When ZrNiAl-type HfRuP is calculated with r²SCAN, the volume per atom is 14.9 Å³/atom.

We ran r²SCAN on tetragonal BaFeO₂F in P4/mmm and found that its volume per atom is 13.2 Å³/atom.

We ran r2SCAN+U on LiFeO2 in Pna21 and found that its volume per atom is 11.0 Å³/atom.

We ran GGA-PBE on hexagonal Cr₃Fe₂Sn₃ in P6₃/mmc and found that its volume per atom is 16.6 Å³/atom.

We ran r²SCAN on tetragonal LaMnSiF in P4/nbm and found that its volume per atom is 18.2 Å³/atom.

We ran r²SCAN on Ba3Al2F12 in P-4m2 and found that its volume per atom is 15.6 Å³/atom. Experiment gives Ba3Al2F12 (Pnnm) a volume of 14.05 Å³/atom (diffraction).

When tetragonal SrZn(CO₃)₂ in I4̄2d is calculated with r²SCAN, the volume per atom is 13.5 Å³/atom.

We ran r²SCAN on trigonal LaFeCrO₆ in P312 and found that its volume per atom is 12.1 Å³/atom.

We ran r2SCAN+rVV10 on tetragonal LaMnSbO in P4/nmm and found that its volume per atom is 21.3 Å³/atom.

When hexagonal TiOsP in P6̄2m is calculated with r²SCAN, the volume per atom is 13.8 Å³/atom.

When rhombohedral K₃MoO₄F in R3m is calculated with r²SCAN, the volume per atom is 18.2 Å³/atom.

When tetragonal BaYMgO₂(BO₃) in P4bm is calculated with r²SCAN, the volume per atom is 12.2 Å³/atom.